First-principles data

* SnSiO4 in P2, +1% biaxial strain parallel to (001): PBE theoretical VBM–CBM gap 2.7 eV
* 4H-silicon carbide, input structure in space group P63mc: GW (G0W0 from PBE) theoretical VBM–CBM gap 3.1 eV [measured: band gap = 3.2 eV (4H, scanning tunnelling spectroscopy)]
* NiMoSi in F-43m, in the unit cell of TaNiSi: PBE theoretical VBM–CBM gap 0.0 eV
* ZnCdSe2 in P3m1: HSE06@PBE theoretical VBM–CBM gap 1.6 eV [measured: ZnCdSe2 (alloy, F-43m): band gap = 2.1 eV (experimental value quoted from Adachi's 2009 compilation)]
* GaIn3N4 in P1, ordered, space group Cm, 42% unlike pairs: PBEsol (remark: doubtful: it relaxed to a cell whose proportions differ from the given one's by over 8%) theoretical VBM–CBM gap 0.0 eV
* NbSTe in P63mc, in the unit cell of MoSTe: optB88-vdW theoretical VBM–CBM gap 0.0 eV
* Al4AsP3 in P-43m: GW (G0W0 from PBE) theoretical VBM–CBM gap 1.9 eV
* CdMgCa2N2I2 in Cmm2: PBEsol+D3 theoretical VBM–CBM gap 0.6 eV
* Al7InN8 in Cm, uniaxial [100] strain of +0.8%: LDA theoretical VBM–CBM gap 2.7 eV
* barium magnesium fluoride (BaMgF4) in P4/mmm: GW (G0W0 from PBE) theoretical VBM–CBM gap 8.1 eV [measured: BaMgF4 (Cmc21): optical gap = 9.5 eV (absorption onset from transmission and excitation spectra)]
* GaAlIn2SSe3 in P3m1: HSE06@PBE theoretical VBM–CBM gap 1.3 eV
* In3Al3P4As2 in Cm, +1.6% biaxial strain in the (010) plane: PBE+D3(BJ) theoretical VBM–CBM gap 1.2 eV
* AlB2N3 in Imm2: HSE06@PBE theoretical VBM–CBM gap 4.4 eV
* Nb3Ta2C5 in Immm: LAK theoretical VBM–CBM gap 0.0 eV
* tantalum pentoxide (Ta2O5) in I4/mmm, external pressure of 10 GPa: HSE06@PBE theoretical VBM–CBM gap 3.7 eV [measured: Ta2O5 (phase not stated) at ambient pressure: band gap = 4.2 eV (300 K)]
* In2CuAgSe2S2 in P-4, -0.8% biaxial strain parallel to (100): PBE+D3 theoretical VBM–CBM gap 0.0 eV